Simulation summary

We ran PBEsol on BaTiN2 [I-42d, #122] and found that its volume is 16.6 Å^3/atom.
We ran r²SCAN on Hf3Zr3Rh4Cu2 [I4/mmm, #139] and found that its electronic density of states near the Fermi level (within about 0.4 eV) is 0.756 states/eV per atom, its highest Γ-point phonon frequency of the simulation cell is 194.6 cm⁻¹ and its mixing enthalpy with respect to P4/mmm Hf3Rh2Cu and P4/mmm Zr3Rh2Cu is 0.605 meV per atom.
We ran r²SCAN on TaMoAs2 [Imm2, #44] and found that its bulk resistivity at room temperature is 26.3 μΩ cm.
When Sn3Ge5 [Pmm2, #25] is calculated with GFN1-xTB (tight binding), the lowest optical-branch frequency at the BZ center (negative for an imaginary mode) is 24.29 cm⁻¹.
When PbSe [P21/m, #11] (under an applied pressure of 1.5 GPa) is calculated with r²SCAN, the calculated electronic band gap is 0.52 eV. When PbSe (cubic, Fm-3m) at ambient pressure is measured, the band gap is 0.27 eV (300 K).
When InGa2N3 [Imm2, #44] (under an applied pressure of 7.5 GPa) is calculated with SCAN0, the calculated smallest direct gap is 2.985 eV.
We ran PBEsol on Ga3AlAsBi3 [Pmm2, #25] and found that its K0 is 47 GPa.
We ran PBEsol on BaBiO3 [R3, #146] and found that its lowest optical-branch frequency at the BZ center (negative for an imaginary mode) is 89.64 cm⁻¹, its mean clamped-ion dielectric constant is 5.313, its directionally averaged long-wavelength refractive index is 2.305 and its optical birefringence (extraordinary minus ordinary) is -0.307. In experiments on BaBiO3 (C2/m), the electronic permittivity is 5.7.
We ran MACE-MPA-0 (machine-learned potential) on ZrNbCO [P4/mmm, #123] and found that its K0 is 295 GPa.
When Mg2NiO3 [Immm, #71] is calculated with PBEsol, the magnetization M is 0.00 μB per atom.
When Zr2Si2SeS [P4mm, #99] is calculated with SCAN+rVV10, the calculated electronic band gap is 0.00 eV.
We ran PBEsol on RbKAu2SeS [Amm2, #38] (under biaxial strain of -1% in the (001) plane) (remark: without LO-TO splitting) and found that its maximum zone-center phonon frequency (no LO-TO splitting) is 329 cm⁻¹.
When fluorite-type PtAl2 [Fm-3m] (-3.6% uniaxial strain along [001], other dimensions held) is calculated with LDA, the electronic density of states near the Fermi level (within about 0.2 eV) is 0.382 states/eV per atom, the avg. Fermi velocity vF is 9.987 10⁵ m/s, the energy difference ΔE with respect to the unstrained lattice is 14.00 meV per atom and the uniaxial stress (+ tensile, − compressive) is -7.631 GPa.
When MgTiCu2Ga2 [P-3m1, #164] (lattice fixed to that of MgScCu2Ga2) is calculated with PBEsol, the ρ × λ parallel to the c axis is 14.40 10⁻¹⁶ Ω m².
When inverse perovskite Ba3PbO is calculated with MACE-MPA-0 (machine-learned potential), the volume is 33.9 Å^3/atom. When Ba3PbO (Pm-3m) is measured, the volume is 32.54 Å³/atom (diffraction).
When RbCa2Cl5 [Immm, #71] (under an applied pressure of 6 GPa) is calculated with HSE06+BSE, the EB of the lowest-lying direct exciton is 0.828 eV and the refractive index at 589 nm including excitonic effects is 1.890.
We ran SevenNet-0 (machine-learned potential) on BaSrPb2Sb2O [Imm2, #44] (remark: doubtful: the cell and its end members may not have kept one structure) and found that its mixing enthalpy with respect to I4mm BaSr3Sb2O and I4mm BaPb3Sb2O is -56.61 meV per atom.
We ran r²SCAN on SrAuIn2Ge [I4mm, #107] and found that its length of lattice vector a is 4.551 Å, its cell parameter along the c axis is 11.89 Å, its calculated density is 7.915 g/cc and its mean nearest-neighbour (NN) spacing is 2.813 Å.
When CaRuNiGa2 [I-4m2, #119] is calculated with HSE06, the formation enthalpy is -0.44 eV per atom.
We ran PBEsol on Li2Ni4AsP3 [Amm2, #38] and found that its average distance from As to its 5 nearest neighbors is 2.310 Å.
When InGa3P3Sb [R3m, #160] (under biaxial strain of +1% in the (0001) plane) is calculated with HSE06, the calculated electronic band gap is 0.35 eV.
We ran PBEsol on HSE06 bands+SOC on AlN [Fm-3m] (+0.5% biaxial strain in the (001) plane) and found that its spherically averaged electron mobility μn (300 K) is 755.4 cm2/V·s, its mean electron mobility in the plane of strain at 300 K is 836.6 cm2/V·s, its out-of-plane component of the electron mobility μn under in-plane strain (300 K) is 592.9 cm2/V·s, its one-third of the trace of the hole mobility tensor at 300 K is 85.77 cm2/V·s, its average hole mobility in the strained plane at 300 K is 87.38 cm2/V·s and its mobility of holes along the normal to the strained plane at T = 300 K is 82.54 cm2/V·s. Experiment gives unstrained AlN (P63mc) an electron mobility of 426 cm²/(V s). Experiment gives unstrained AlN (wurtzite, P63mc) a hole mobility of 14 cm²/(V s) (300 K, intrinsic).
We ran HSE06 on In2Ga3NAs4 [R3m, #160] and found that its calculated electronic band gap is 0.00 eV.
We ran r²SCAN on Ti3O [R-3c, #167] and found that its formation enthalpy is -1.53 eV per atom.
When h-BN [P63/mmc, #194] (under an applied pressure of 2 GPa) is calculated with rev-vdW-DF2, the calculated electronic band gap is 4.07 eV. Experiment gives BN (hexagonal (α-BN), P63/mmc) at ambient pressure a band gap of 6.0 eV (approximate).
We ran PET-OMat-S (machine-learned potential) on MnFe2 [Cmcm] (-1.2% biaxial strain in the (100) plane) and found that its lowest optical-branch frequency at the BZ center (negative for an imaginary mode) is 162.7 cm⁻¹.
When Rb2TeBr4 [I4/mmm, #139] is calculated with r²SCAN, the lowest optical-branch frequency at the BZ center (negative for an imaginary mode) is 27.10 cm⁻¹.
When SnSiO4 [I-4] (at 2.5 GPa) is calculated with LDA, the calculated electronic band gap is 3.35 eV.
When Cu2GeS3 [Imm2] is calculated with PET-MAD-S 1.6 (machine-learned potential), the volume is 18.3 Å^3/atom.
We ran r²SCAN on Sr2MgAlIn2 [Cm, #8] (under uniaxial strain of +0.75% in the [010] direction) (remark: without LO-TO splitting) and found that its maximum zone-center phonon frequency (no LO-TO splitting) is 236 cm⁻¹.
We ran PBEsol on SrIrZn [P-6m2, #187] and found that its θD^el is 222.9 K.
We ran r²SCAN on In5Ga2Sb3As4 [R3m, #160] and found that its length of lattice vector a is 4.371 Å, its cell parameter along the c axis is 75.20 Å, its calculated density is 5.520 g/cc and its mean nearest-neighbour (NN) spacing is 2.634 Å.